Formula	Symmetry	measured	Functional	Remark	Result
LiWO2N	Cc	-	r²SCAN+rVV10	-	volume 10.5 Å³/atom
chalcostibite CuSbS2	-	smallest direct gap = 1.41 eV (orthorhombic chalcostibite, powder, UV-VIS-NIR diffuse reflectance)	HSE06 hybrid DFT	-	theoretical least direct gap 1.67 eV
Sn2AlAgP4	I-4	-	HSE06 hybrid DFT	-	theoretical band gap 1.25 eV
KI2O5F	Pc	-	r²SCAN+rVV10	-	density 4.11 g/cm³; energy above competing phases 29 meV/atom; cohesive energy 3.02 eV/atom
V2H	C222	-	r2SCAN meta-GGA	-	density 5.88 g/cm³; cohesive energy 4.08 eV/atom; states at Fermi level 0.668 per eV per atom
BeErSi	P6_3/mmc	-	r2SCAN meta-GGA	4f levels left out	theoretical band gap 0.00 eV
CuCaH3	Pm-3m	-	r2SCAN meta-GGA	-	density 3.82 g/cm³; cohesive energy 2.96 eV/atom; states at Fermi level 0.035 per eV per atom
Na3F5	P-3m1	-	HSE06 hybrid DFT	-	theoretical band gap 4.32 eV
NbSeCl	R3m	-	r²SCAN+rVV10	-	theoretical band gap 1.05 eV
GaInSeS	P6_3mc	-	rev-vdW-DF2	-	net magnetic moment 0.00 μB/atom
AsSeI	P3m1	-	HSE06 hybrid DFT	-	theoretical band gap 1.72 eV
GeNbS4	Pm	-	r2SCAN meta-GGA	-	formation energy -0.76 eV/atom